Rb2CuCl4 (space group Cmce) by r2SCAN+rVV10, Reuss's bound at 300 K → bulk elastic modulus 17 GPa
chalcopyrite CuGaTe₂ (space group I4̄2d) by LDA → bulk elastic modulus 62 GPa [lab value: bulk modulus = 44 GPa (chalcopyrite)]
rock-salt PbSe, after r2SCAN+rVV10 structural relaxation by RPA → bulk elastic modulus 56 GPa [lab value: bulk modulus = 54.1 GPa]
alpha-AlBO₄Pb by revTPSS, Reuss's bound, as under hydrostatic pressure → bulk elastic modulus 68 GPa